Within r2SCAN+rVV10, BiTa₃O₉ (P2₁/m, #11) is found to have a volume of 12.7 Å^3/atom. Within AMSET without the carriers' screening of phonons (r2SCAN's bands fitted to HSE06's, with spin-orbit coupling), SiS2 (P21/c) is found to have a μp from AMSET at 600 K and 10¹⁹ holes/cm³ of 2 cm² V⁻¹ s⁻¹. LaSiH (Cmcm) (temperature: 300, mass of: Si, mass: 72.6) was studied in Boltzmann equation in r2SCAN, with Si's mass set to 72.6 (remark: without scattering by electrons; metallic, and in good metals electrons carry most of the heat; the lattice part leaves out scattering by electrons, so may be too high), where its directionally averaged κL at 300 K from the r2SCAN phonon BTE with one element's mass altered equals 15.39 W/(m·K), its r2SCAN Boltzmann-transport lattice thermal conductivity κl along the best-conducting direction at 300 K after mass substitution on one element equals 21.23 W/(m·K), its r2SCAN BTE phonon thermal conductivity κph in the direction of poorest heat conduction at 300 K, with one element assigned a different mass equals 9.86 W/(m·K), its κL,max/κL,min at 300 K (r²SCAN, BTE, mass of one element modified) equals 2.15, its isotopically pure average lattice thermal conductivity at 300 K (r2SCAN, BTE, one element's mass changed) equals 15.68 W/(m·K) and its κL along a at 300 K (BTE, r2SCAN, one element's mass modified) equals 15.08 W/(m·K). Tm (R3̄m, #166) was studied in rev-vdW-DF2, where its formation energy equals 0.00 eV/atom. Tb3RhGe3 (C2/m) was studied in DFT (r2SCAN), where its volume equals 21.3 Å^3/atom. Within Boltzmann equation in r2SCAN+rVV10, chalcopyrite CuGaSe₂ (I4̄2d, #122) (temperature: 300) is found to have a Tr(κL)/3 at 300 K from DFT (r2SCAN) and the Boltzmann transport equation of 9.28 W/(m·K), a worst-direction phonon thermal conductivity kph at 300 K (Boltzmann transport, r2SCAN) of 9.08 W/(m·K), a ratio of κL in the most conductive direction to that in the least conductive at 300 K (Boltzmann transport, r²SCAN) of 1.07 and a mean fractional phonon linewidth ⟨Γ/ω⟩ at T = 300 K from vdW-corrected r²SCAN of 1.7 %. The (10-10) surface of HoCrTeO6 (P-31c) was studied in r2SCAN+U+rVV10, where its specific surface energy equals 1.77 J/m^2. Within r2SCAN+rVV10, Bi4Te3 (R-3m) is found to have a volume of 35.1 Å^3/atom. Cu (Fm3̄m, #225) was studied in DFT (r2SCAN), where its formation energy equals 0.00 eV/atom. Within DFT (r2SCAN), MnGa₂ (P4/mmm, #123) is found to have a largest atom-resolved magnetic moment of 2.54 μ_B, a saturation magnetization of 0.00 T, a Fermi-level spin polarization magnitude of 0.00 % and a ferromagnetic stabilization energy relative to the lowest competing magnetic order of -30 meV per magnetic atom. Within DFT (r2SCAN), Mg6N3I2Br (P-3m1) is found to have a r2SCAN-calculated ε_inf of 5.47. TmMgSn (I4/mmm, #139) was studied in DFT (r2SCAN), where its volume equals 24.7 Å^3/atom. MnZr4(PO4)6 (R-3) was studied in DFT (r2SCAN) (remark: the magnetic order is undecided), where its magnetization M equals 0.14 Bohr magnetons per atom. Within r2SCAN+rVV10, Nb₃Al₂ (P4/mbm, #127) is found to have a density of 6.50 g cm⁻³, an energy above the lowest-energy combination of other phases of 39 meV/atom, a cohesive energy (E_coh) of 5.89 eV/atom and a Fermi-level density of states of 0.36 per eV per atom. zincblende BeSe (F4̄3m, #216) was studied in PBEsol, with the gap widened to HSE06's, where its high-frequency dielectric constant with the band gap corrected to the HSE06 value equals 5.5 and its static relative permittivity εr with the bandgap opened to match HSE06 equals 7.2. Within DFT (r2SCAN), SmZnGe (P6₃/mmc, #194) is found to have a formation energy of -0.81 eV/atom. L-Mg₂NF was studied in r2SCAN+rVV10, where its volume equals 10.8 Å^3/atom. In the lab, Mg2NF (I41/amd) shows a volume of 11.00 Å³/atom (diffraction). Bi₂Ge₂Se₅ (P3̄m1, #164) was studied in r2SCAN+rVV10, without spin-orbit coupling, over all directions, where its conduction-band effective mass equals 0.21 m_0. Ru₂Si(001) surface (Pnma, #62) was studied in r2SCAN+rVV10, where its work function equals 4.71 eV. Within DFT (r2SCAN), NiIrO4 (Cmmm) is found to have a density of 8.59 g cm⁻³, an energy above the lowest-energy combination of other phases of 3 meV/atom, a cohesive energy (E_coh) of 4.82 eV/atom and a Fermi-level density of states of 0.26 per eV per atom. Hf₂SiSe₂ (R3̄m, #166) was studied in r2SCAN+rVV10, where its modulus of rigidity equals 29 GPa and its Young's modulus equals 72 GPa. Within hybrid DFT (HSE06), perovskite SmScO₃ is found to have a volume of 12.6 Å^3/atom. In the lab, it shows a volume of 12.70 Å³/atom (diffraction). Mn₃Ge₂(101̄1) surface (R3̄m, #166) was studied in DFT (r2SCAN), where its work function equals 4.30 eV. Within DFT (r2SCAN), TiMo2AlC2 (P63/mmc) is found to have a volume of 12.1 Å^3/atom.